formula & symmetry & case & method & remark & result & experimental value \\
\hline
GeSi8C & R3m & +1.5% biaxial strain in the (10-10) plane & r2SCAN+SOC & - & average volume per atom 19 A^3/atom & - \\
orthorhombic Lu$_3$InGaN$_5$ & Imm2 & - & HSE06 & - & ΔH$_f$ -1.0 eV per atom & - \\
trigonal TlIrTe$_2$ & P$\bar{3}$m1 & - & PBEsol & - & average volume per atom 27 A^3/atom & - \\
orthorhombic Hg$_3$CdS$_2$Se$_2$ & Cmm2 & lattice fixed to that of Hg$_3$ZnS$_2$Se$_2$ & PBEsol & without LO-TO splitting & ω$_{max}$(Γ) 289 cm-1 & - \\
tetragonal NbAgIn$_2$ & P4/mmm & - & PBEsol & - & ΔH$_f$ 0.0 eV per atom & - \\
Cs2MoF5 & P4/mmm & +1.5% biaxial strain in the (001) plane, other dimensions held & PBEsol & not the ground state; without LO-TO splitting & ω$_{max}$(Γ) 498 cm-1 & - \\
TiNbCAs & P63mc & - & HSE12+SOC & - & calculated energy gap 0.0 eV & - \\
tetragonal Mg$_3$Cu$_2$In & P4/mmm & - & PBEsol & - & average volume per atom 18 A^3/atom & - \\
orthorhombic AuF$_2$ (gold(II) fluoride) & Cmce & +2% uniaxial deformation along [001], cell otherwise fixed & HSE06+D3(BJ) & - & lowest zone-center optical phonon frequency (negative if imaginary) -383.8 cm-1 & - \\
trigonal ZrTi$_4$MoN$_6$ & P3m1 & - & r2SCAN+SOC & - & calculated energy gap 0.0 eV & - \\
orthorhombic SrCaAg$_2$Au$_2$Si$_4$ & C222 & - & r2SCAN & - & calculated energy gap 0.0 eV & - \\
ZnCdAl2I8 & P1 & - & HSE06+D3(BJ) & - & calculated lowest direct bandgap 3.451 eV; Voigt–Reuss–Hill shear modulus 8.14 GPa; E$_{VRH}$ 20.11 GPa; Poisson's ratio ν$_H$ in the Hill approximation 0.236 & - \\
KSrRhH6 & F-43m & +1% biaxial strain in the (110) plane & r2SCAN+D3(BJ)-ATM & - & lowest zone-center optical phonon frequency (negative if imaginary) 119.8 cm-1; mean high-frequency relative permittivity 3.402; orientationally averaged refractive index in the long-wavelength limit 1.845 & - \\
L12 Pt$_3$In & - & +3.6% axial strain in the [001] direction & HSE06 & - & calculated energy gap 0.0 eV & unstrained Pt3In (Cu3Au type, Pm-3m): band gap 0 eV (a metal, no gap) \\
gurimite (barium orthovanadate) & - & (0001) biaxial strain, ε = -1.5% & PET-OMat-S (machine-learned potential) & - & average volume per atom 16 A^3/atom & unstrained Ba3V2O8 (R-3m): volume 15.79 Å³/atom (diffraction) \\
cubic V$_3$Hg & Pm$\bar{3}$n & - & r2SCAN & doubtful & lowest zone-center optical phonon frequency (negative if imaginary) 96.23 cm-1 & - \\
trigonal SrInGeH & P3m1 & - & LDA & - & average volume per atom 21 A^3/atom & - \\
monoclinic Na$_2$CN$_2$ (sodium carbodiimide) & C2/m & - & PBEsol & - & average volume per atom 13 A^3/atom & - \\
CuGePO & R3m & - & RPA@r2SCAN & - & ΔH$_f$ -0.5 eV per atom & - \\
tetragonal NaCaAsO$_4$ & I$\bar{4}$ & - & r2SCAN & - & average volume per atom 17 A^3/atom & NaCaAsO4 (Pnma): volume 14.32 Å³/atom (173 K, diffraction) \\
trigonal Ga$_2$AlN$_3$ & P3m1 & +3% axial strain in the [0001] direction & HSE06 & - & calculated lowest direct bandgap 3.346 eV & Ga2AlN3 (alloy, P63mc): band gap 4.09 eV (film, photoluminescence peak) \\
rhombohedral VInO$_3$ & R$\bar{3}$ & - & PBEsol & doubtful: differences from other cells or methods may come from unequal k-meshes, smearings or other settings; without LO-TO splitting & ω$_{max}$(Γ) 535 cm-1 & - \\
Cu3Au-type Ni$_3$Sn & - & +1.6% axial strain in the [001] direction & PET-OMAD-S (machine-learned potential) & - & strain energy per atom 1.680 meV/atom; σ (uniaxial, tension positive) 2.765 GPa & - \\
cubic TiRhAs & F$\bar{4}$3m & - & PET-OMAD-S+D3(BJ) (machine-learned potential) & - & bulk modulus 167 GPa & - \\
orthorhombic Mo$_2$Al & Fmmm & - & PBEsol & - & Poisson's ratio ν$_H$ in the Hill approximation 0.310; longitudinal sound speed in the polycrystalline material 6.436 km/s; transverse elastic wave velocity in the polycrystal 3.380 km/s; elastic-constant Debye temperature T$_D$ 454.9 K & - \\
tetragonal CuAlBr$_4$ (cuprous aluminum tetrabromide) & I$\bar{4}$ & - & SOGGA & - & Voigt–Reuss–Hill shear modulus 7.16 GPa; E$_{VRH}$ 16.92 GPa; elastic modulus C$_{11}$ 14.66 GPa; elastic modulus C$_{12}$ 1.30 GPa; elastic modulus C$_{13}$ 8.77 GPa & - \\
ErAuCu4 & F-43m & - & HSE06 & - & density of states within about 0.2 eV of the Fermi energy 0.407 states/eV per atom; spin polarization near E$_F$ -22.21 %; maximum site-projected spin moment 3.080 μ_B & - \\
monoclinic Cu$_2$In & C2/c & (010) biaxial strain, ε = -1.2% & r2SCAN & - & density of states within about 0.2 eV of the Fermi energy 0.273 states/eV per atom; strain energy per atom 2.376 meV/atom; average of the two in-plane principal stresses (tension taken as positive) -2.071 GPa & - \\
monoclinic MgCd$_3$SeTe$_3$ & Pm & - & optB88-vdW & - & hole effective mass (harmonic mean over directions) 0.196 m₀ & - \\
monoclinic NbVSe$_5$ & C2 & - & r2SCAN & - & density of states within about 0.4 eV of the Fermi energy 0.371 states/eV per atom & - \\
orthorhombic Fr$_2$CuAgO$_4$ & Amm2 & - & r2SCAN & - & ΔH$_f$ -0.9 eV per atom & - \\
rhombohedral Pt$_3$In$_2$S$_2$ & R$\bar{3}$m & - & PBEsol & - & average volume per atom 19 A^3/atom & - \\